{"formula": "tetragonal Fe7Co", "sg": "P4/mmm, tetragonal", "case": "Ru substituting for Fe (Ru_Fe) (site 1 of 4), 1 in 28", "xc": "PBEsol", "a-axis length [Å]": 3.971, "unit-cell parameter c [Å]": 5.619, "avg. dopant–NN distance (8 neighbors) [Å]": 2.465, "per-atom volume change ΔV/V_0 [%]": 1.236}
{"formula": "rhombohedral Ti4NbCN4", "sg": "R-3m, rhombohedral", "case": "P substituting for N (P_N) (next to 6 Ti), 25% P", "xc": "r2SCAN", "a-axis length [Å]": 3.100, "unit-cell parameter c [Å]": 39.50, "avg. dopant–NN distance (6 neighbors) [Å]": 2.523, "per-atom volume change ΔV/V_0 [%]": 11.15}
{"formula": "Co2Pd2Ni3", "sg": "R3m", "case": "Rh substituting for Co (next to 6 Co, 3 Ni and 3 Pd), 12.5% Rh", "xc": "r2SCAN", "a-axis length [Å]": 2.592, "unit-cell parameter c [Å]": 44.04, "avg. dopant–NN distance (12 neighbors) [Å]": 2.599, "per-atom volume change ΔV/V_0 [%]": 1.041}
{"formula": "A15 Ta3Au", "case": "Be substituting for Au (Be_Au), 1 in 8", "xc": "r2SCAN", "a-axis length [Å]": 5.193, "avg. dopant–NN distance (12 neighbors) [Å]": 2.795, "per-atom volume change ΔV/V_0 [%]": -0.996}
{"formula": "orthorhombic HfTi2Fe3Rh3Ga3", "sg": "Imm2, orthorhombic", "xc": "r2SCAN", "a-axis length [Å]": 4.236, "lattice parameter b [Å]": 12.71, "unit-cell parameter c [Å]": 5.997, "D_calc [g/cc]": 9.873, "mean nearest-neighbor separation [Å]": 2.563, "average distance d_avg from Rh to the 14 nearest atoms [Å]": 2.767}
{"formula": "orthorhombic ScSbTe3", "sg": "Pnma, orthorhombic", "xc": "r2SCAN", "a-axis length [Å]": 10.61, "lattice parameter b [Å]": 4.225, "unit-cell parameter c [Å]": 15.04, "D_calc [g/cc]": 5.417, "mean nearest-neighbor separation [Å]": 2.865, "minimum distance between any two atoms [Å]": 2.856}
{"formula": "monoclinic Sn3Ge5Si4", "sg": "Pm, monoclinic", "case": "B substituting for Si (B_Si) (next to 3 Ge and 1 Si), 12.5% B", "xc": "r2SCAN", "a-axis length [Å]": 7.015, "lattice parameter b [Å]": 4.037, "unit-cell parameter c [Å]": 10.08, "avg. dopant–NN distance (4 neighbors) [Å]": 2.190, "per-atom volume change ΔV/V_0 [%]": -3.343}
{"formula": "Na2GeHfSe4", "sg": "P2/m", "case": "In substituting for Ge, 1 in 4", "xc": "r2SCAN", "a-axis length [Å]": 6.967, "lattice parameter b [Å]": 3.921, "unit-cell parameter c [Å]": 7.182, "avg. dopant–NN distance (6 neighbors) [Å]": 2.790, "per-atom volume change ΔV/V_0 [%]": -0.001}
{"formula": "tetragonal Co2HfSi2", "sg": "I4/mmm, tetragonal", "case": "Sb substituting for Co (Sb_Co), 1 in 10", "xc": "r2SCAN", "a-axis length [Å]": 3.723, "unit-cell parameter c [Å]": 9.807, "avg. dopant–NN distance (4 neighbors) [Å]": 2.511, "per-atom volume change ΔV/V_0 [%]": 3.997}
{"formula": "orthorhombic MnFe3B4", "sg": "Pmm2, orthorhombic", "xc": "PBEsol", "a-axis length [Å]": 2.865, "lattice parameter b [Å]": 2.938, "unit-cell parameter c [Å]": 7.428}
{"formula": "orthorhombic TiIrSi", "sg": "Pnma, orthorhombic", "case": "Hf substituting for Ti (Hf_Ti), 12.5% Hf", "xc": "r2SCAN", "a-axis length [Å]": 6.296, "lattice parameter b [Å]": 3.867, "unit-cell parameter c [Å]": 7.229, "avg. dopant–NN distance (11 neighbors) [Å]": 2.842, "per-atom volume change ΔV/V_0 [%]": 1.112}
{"formula": "monoclinic Y4AlSiNO8", "sg": "P2_1/c, monoclinic", "xc": "HSE06", "a-axis length [Å]": 7.594, "lattice parameter b [Å]": 10.38, "unit-cell parameter c [Å]": 10.84, "interaxial angle β in the conventional cell [deg]": 109.6, "measured": "a = 7.449, b = 10.393, c = 11.056 Å (300 K, powder XRD, on the paper's own axes)"}